Calculated properties

TaV6Mo5 intermetallic (#65) / r2SCAN meta-GGA / bandwidth of hyperbolic dispersion 0.00 eV / mean imaginary dielectric constant ε₂ due to interband transitions at wavelengths of 800 to 2500 nm 35
Cs(O2)4 (#71) / r2SCAN+rVV10 / magnetic moment 0.0 Bohr magnetons per atom
CuTi(PO4)2 (#11) / r2SCAN+U / number of electrons in occupied 2p states per O atom 5.0 / band center ε_2p − E_VBM of occupied O states -3.00 eV
KFe(SeO4)2 (#12) / r2SCAN+U / electron effective mass 9.20 m₀
CdSb2O6 (#162) / r2SCAN meta-GGA / electron effective mass 0.27 m₀
In2Sb2O5Cl2 (#2) / r2SCAN+rVV10 / minimum Sb–O interatomic distance 1.94 angstrom / minimum In–O interatomic distance 2.10 angstrom / minimum In–Cl interatomic distance 2.53 angstrom
Sr3Ir4Zn2 intermetallic (#12) / r2SCAN meta-GGA / Re(ε) at 633 nm 4.4 / imaginary dielectric function ε_2(633 nm) 17
Sc5Pt2Te2 (Cmce) / r2SCAN meta-GGA / number of electrons in occupied 3d states per Sc atom 1.8 / occupied Sc 3d band center relative to the Fermi level -2.25 eV / number of electrons in occupied 5d states per Pt atom 8.9 / occupied Pt 5d band center relative to the Fermi level -3.80 eV / number of electrons in occupied 5s states per Te atom 1.7 / occupied Te 5s band center relative to the Fermi level -12.28 eV
ErMnO3 (Pnma) / r2SCAN+U shifted to the HSE06 gap (remark: 4f levels left out) / calculated absorption onset energy minus bandgap 0.77 eV / direct absorption onset at α = 10 μm⁻¹ 2.96 eV / absorption coefficient at 589 nm from direct transitions 0.021 per μm / ideal solar conversion efficiency of a 0.5 micron thick PV cell without phonon-assisted absorption 6.4 %
sodium neodymium selenide NaNdSe2 (#166) / r2SCAN+rVV10 / K/μ 1.54 / longitudinal wave speed c_L 3.90 km/s / transverse elastic wave velocity v_t 2.30 km/s / average sound velocity 2.55 km/s / Debye temperature T_D 254 K / minimum lattice thermal conductivity κ_min 0.53 W/(m K)
Cs3Mg2Cl7 (I4/mmm) / r2SCAN+rVV10 / hole eff. mass (ab plane) 3.7 m₀ / effective hole mass along the crystallographic c axis 46 m₀
copper germanium selenide (Cu2GeSe3) (#157) / r2SCAN meta-GGA / heat of formation -0.2 eV atom⁻¹; vs experiment: Cu2GeSe3 (Cc): formation enthalpy = -173.9 kJ/mol (powder, 298 K, EMF with a solid Cu+ electrolyte)
PdAg8Au3 intermetallic (#10) / r2SCAN meta-GGA / volume-normalised absorption cross-section of a small spherical particle in water over 400–700 nm 36 μm²/μm³ / volume-normalised absorption cross-section of a small spherical particle in water over 700–1350 nm 1.6 μm²/μm³
FrSnSb (P63mc) / r2SCAN shifted to the HSE06 gap with spin–orbit coupling / n(E ⊥ c) at 589 nm 3.92 / n (E ∥ c, λ = 589 nm) 3.12
cobalt hydroxide (Co(OH)2) (#12) / r2SCAN+U+rVV10 / largest magnetic moment from the spin density integrated over an atomic sphere 2.64 μ_B
SrNi2Rh3 intermetallic (#191) / r2SCAN meta-GGA / magnetic moment 0.0 Bohr magnetons per atom
α-AgI3O8 / r2SCAN meta-GGA / hull distance 0.0 meV atom⁻¹ / cohesive energy of the solid 2.71 eV atom⁻¹ / density 5.21 g/cm3 / formation energy with SOC -0.249 eV atom⁻¹
Hg2Se2Br (P-1) / r2SCAN+rVV10 / mean net atomic charge of Hg from Bader analysis 0.48 e / mean net atomic charge of Se from Bader analysis -0.21 e / mean net atomic charge of Br from Bader analysis -0.55 e
gallium tin antimonide GaSn2Sb (#122) / r2SCAN+rVV10 / stiffness matrix element C11 72.0 GPa / stiffness matrix element C12 35.9 GPa / stiffness matrix element C13 34.4 GPa / stiffness matrix element C33 73.1 GPa / stiffness matrix element C44 34.4 GPa / stiffness matrix element C66 35.3 GPa
Ta3VMn2 intermetallic (#123) / r2SCAN meta-GGA / mean imaginary dielectric constant ε₂ due to interband transitions at wavelengths of 800 to 2500 nm 34
rubidium cerium ruthenium hydride RbCeRuH6 (#216) / r2SCAN meta-GGA / μ_0M_s 0.10 T
rubidium lithium titanium chloride Rb2LiTiCl6 (#12) / r2SCAN+U+rVV10 / electron density-of-states effective mass 7.6 m₀ / conduction-band effective DOS at 300 K 5.3e+20 cm^-3 / energy offset of the next same-spin conduction band 0.03 eV / m_h 46 m₀ / m_h* (DOS) 15 m₀ / effective density of states for holes at T = 300 K 1.5e+21 cm^-3
LaMgGeH (#129) / r2SCAN meta-GGA / mean net atomic charge of La from Bader analysis 1.61 e / mean net atomic charge of Mg from Bader analysis 1.50 e / mean net atomic charge of Ge from Bader analysis -2.44 e / mean net atomic charge of H from Bader analysis -0.67 e
selenium monosulfide (SeS) (#5) / r2SCAN+rVV10 / ∂E_g/∂p 18.5 meV/GPa / calculated band gap volume deformation potential -0.23 eV / calculated volume deformation potential of the minimum direct band gap -0.29 eV / bulk modulus B 12.7 GPa